First-principles data

wurtzite CdTe [P63mc]
functional: DFT (PBE)
calculated bandgap energy: 0.78 eV
lab value: CdTe (wurtzite, P63mc): band gap = 1.53 eV (nanostructure, micro-photoluminescence)

InS, nanosheet, uniaxial strain ε_yy = +1.5%, y in-plane and ⊥ shortest lattice vector
functional: DFT (PBEsol)
calculated bandgap energy: 1.50 eV

K2HfF6 [C2/c, #15]
functional: HSE06@PBE
calculated bandgap energy: 9.12 eV

Pb4Zn2SeTe5 [Pm, #6], uniaxially strained by -0.5% along [100]
functional: PBE0@PBE
calculated bandgap energy: 1.61 eV

LuScCl6 [R3, #146]
functional: HSE06 hybrid DFT
calculated bandgap energy: 5.49 eV

Ge5Si9 [Cm, #8], sheared by +2.4% between the [001] and [010] axes
functional: PW91
calculated bandgap energy: 0.49 eV

In4YAs3N8 [P3m1, #156], lattice parameters set to In4YSc3N8 values
functional: DFT (PBEsol)
calculated bandgap energy: 0.00 eV

Mo2S3Se [Pmm2, #25], (010) in-plane biaxial strain of +2.4%
functional: PBE+D3(BJ)
calculated bandgap energy: 0.40 eV
lab value: Mo2S3Se (alloy, P63/mmc): optical gap = 1.79 eV (1 layer, photoluminescence)

1T-MnO2
functional: PBE+D3(BJ)
calculated bandgap energy: 0.85 eV
lab value: MnO2 (pyrolusite, P42/mnm): band gap = 0.25 eV

NaLaTi2O6 [P4/mmm]
functional: PBEsol0
calculated bandgap energy: 4.08 eV

In2ScAlN4 [Cm]
functional: PBEsol0
calculated bandgap energy: 3.02 eV

SiO2 [Fd-3m, #227], uniaxially strained by +2.4% along [001]
functional: GLLB-SC
calculated bandgap energy: 10.07 eV
lab value: unstrained SiO2 (quartz, P3121): band gap = 9.0 eV (approximate)

SnPbSe2, nanosheet
functional: HSE06 hybrid DFT
calculated bandgap energy: 1.55 eV

Ru2Ga [Cmmm], on the lattice of Fe2Ga
functional: DFT (PBEsol)
calculated bandgap energy: 0.00 eV

SrTiO3 [Imma, #74], (001) in-plane biaxial strain of -0.8%
functional: PW91
calculated bandgap energy: 1.93 eV
lab value: unstrained SrTiO3 (Pm-3m): band gap = 3.2 eV (298 K)

WSiC2 [P63mc, #186], under uniaxial strain of +3% in the [11-20] direction, other dimensions fixed
functional: DFT (PBE)
calculated bandgap energy: 0.00 eV

GeSiN2O [Cm, #8]
functional: HSE06@PBE
calculated bandgap energy: 4.93 eV

2H-WSe2, -3% (0001) biaxial strain, out-of-plane dimension fixed
functional: PBE+D3(BJ)
calculated bandgap energy: 0.82 eV
lab value: unstrained WSe2 (2H, P63/mmc): band gap = 1.3 eV (time-resolved ARPES)

monoclinic HfO2
functional: HSEsol
calculated bandgap energy: 5.54 eV
lab value: band gap = 5.7 eV (monoclinic)

Bi4NO4I [C2/m, #12]
functional: HSE06@PBE
calculated bandgap energy: 1.05 eV

K3CoF6 [Fm-3m, #225], +4.5% (001) biaxial strain, out-of-plane dimension fixed
functional: rSCAN
calculated bandgap energy: 1.05 eV

TiTaAl4 [Imma, #74], (100) in-plane biaxial strain of +2.4%
functional: DFT (PBEsol)
calculated bandgap energy: 0.00 eV

gamma-CuBr, uniaxially strained by +2% along [111]
functional: GFN1-xTB (tight binding)
calculated bandgap energy: 2.17 eV
lab value: unstrained CuBr (zinc blende, F-43m): band gap = 3.05 eV (298 K)

PdAsSe [Immm], at 20 GPa
functional: DFT-LDA
calculated bandgap energy: 0.00 eV

TlAlH4 [I-4m2, #119]
functional: optB88-vdW
calculated bandgap energy: 2.44 eV

Zn2GaAl3O8 [Cm, #8], (010) in-plane biaxial strain of -4.5%
functional: DFT-LDA
calculated bandgap energy: 2.70 eV

Ag2AuSn [P3m1], at 8 GPa
functional: optB88-vdW
calculated bandgap energy: 0.00 eV

CuBiS2 [Pnma, #62], +3.6% (001) biaxial strain, out-of-plane dimension fixed
functional: RPBE
calculated bandgap energy: 0.52 eV
lab value: unstrained CuBiS2 (Pnma): band gap = 1.65 eV (approximate value)

InAl2P2As [P3m1, #156]
functional: PW91
calculated bandgap energy: 1.40 eV

diamond (C)
functional: PBEsol0
calculated bandgap energy: 5.95 eV
lab value: band gap = 5.45 eV (diamond)

MnRhNiGe [F-43m]
functional: DFT (PBEsol)
calculated bandgap energy: 0.00 eV

GaY5N6 [P-6m2, #187]
functional: PBE0@PBE
calculated bandgap energy: 2.62 eV